Calculated properties

Compound & Symmetry & System & Theory & Remark & Result & measured \\
\hline
antiperovskite Co$_3$ZnC & - & - & RPA@PBEsol & doubtful: it includes the strain energy of another functional's geometry & E$_f$ 0.06 eV/atom & - \\
Pd$_2$CuSn$_2$ & P$\bar{3}$m1 & with the lattice vectors of Pd$_2$AgSn$_2$ & WC & - & N(E) within ~0.2 eV of E$_F$ 0.292 states/eV per atom & - \\
rhombohedral LaGaO$_3$ & - & biaxially strained by +1.2% in the (0001) plane & HSE12s & - & theoretical band-gap energy 5.62 eV & unstrained LaGaO3 (Pnma): band gap 4.4 eV \\
Li2NaTa3O9 & P-3m1 & - & optB86b-vdW & - & electron effective mass 0.43 mₑ & - \\
Zr3N2 & R-3m & at 4.5 GPa & HISS & doubtful: the average over energy may be far from the value at the Fermi level itself, and can even change the other way & N(E) within ~0.2 eV of E$_F$ 0.242 states/eV per atom & - \\
In$_6$N$_4$PAs & P3m1 & - & r²SCAN & - & atomic volume 18.9 Å³ per atom & - \\
TiPtS$_2$Se$_2$ & P3m1 & - & LDA & - & N(E) within ~0.2 eV of E$_F$ 0.295 states/eV per atom & - \\
MgAcGeBr & R$\bar{3}$m & pressure: 1 GPa & rVV10 & - & theoretical minimum direct energy gap 0.962 eV & - \\
NaAlO$_2$ & I$\bar{4}$2d & with the lattice vectors of NaGaO$_2$ & HISS & without LO-TO splitting & ω$_{max}$(Γ) 812 cm-1 & - \\
Ti2AlN & P63/mmc & - & r²SCAN & - & phonon contribution to the basal-plane electrical resistivity at room temperature 16.21 μΩ·cm; ρ$_{ph}$(300 K) along c 24.34 μΩ·cm; e-ph coupling constant 0.281; 300 K electron mean free path 8.131 nm & resistivity 25 μΩ cm (300 K, residual resistivity ratio 8.6), resistivity 34.3 μΩ cm (211 MAX phase, 300 K, sample b, residual resistivity ratio 2.8) \\
MoSe2 & P42/mnm & - & HSE & - & atomic volume 20.8 Å³ per atom & - \\
NiPSe & P3m1 & - & MS2 & doubtful: it includes the strain energy of another functional's geometry & E$_f$ -0.13 eV/atom & - \\
Cd3GeI8 & R-3m & +0.5% biaxial strain in the (0001) plane & r²SCAN+rVV10 & - & atomic volume 36.2 Å³ per atom & - \\
Ba3CaFeRuO9 & P3m1 & - & r²SCAN & - & E$_f$ -2.36 eV/atom & - \\
ordered Hf$_{0.5}$Ti$_{0.5}$SeTe & P3m1 & biaxially strained by +1% in the (0001) plane & rVV10 & - & atomic volume 27.4 Å³ per atom & - \\
PbHfO3 & R3m & -2.25% biaxial strain in the (0001) plane, other dimensions held & WC & - & strain energy 17.92 meV per atom; average of the two in-plane principal stresses (tension taken as positive) -9.123 GPa & - \\
Rb4TeSe & P4/mmm & - & PET-OMAD-S (machine-learned potential) & without LO-TO splitting & ω$_{max}$(Γ) 96 cm-1 & - \\
CuHg$_2$GaSe$_4$ & I$\bar{4}$ & - & SevenNet-l3i5 (machine-learned potential) & - & arithmetic mean of the Voigt and Reuss shear moduli 16.63 GPa; modulus of elasticity (Hill average) 44.92 GPa; stiffness matrix element C11 65.43 GPa; stiffness matrix element C12 43.90 GPa; stiffness matrix element C13 43.02 GPa; stiffness matrix element C33 60.50 GPa & - \\
BaCu$_2$ & P6/mmm & - & r²SCAN & - & lowest ω$_{opt}$(Γ) (< 0 if imaginary) 97.13 cm-1 & - \\
ScLaAl$_2$Si$_2$ & P$\bar{3}$m1 & - & GGA-PBEsol & - & intrinsic resistivity at 300 K 27.4 μΩ·cm & - \\
CaZn$_3$O$_4$ & Pm$\bar{3}$m & - & LDA & - & electron effective mass 0.18 mₑ & - \\
TlInH$_2$S$_2$ & P$\bar{1}$ & - & rVV10 & - & bulk elastic modulus 13 GPa & - \\
SrMnAs & P4/nmm & - & rVV10 & not the ground state & net spin moment 0.64 μB/atom & - \\
BaZnBO3F & P-6 & +3% biaxial strain in the (11-20) plane & r²SCAN & - & atomic volume 14.1 Å³ per atom & unstrained BaZnBO3F (P-6): volume 13.59 Å³/atom (diffraction) \\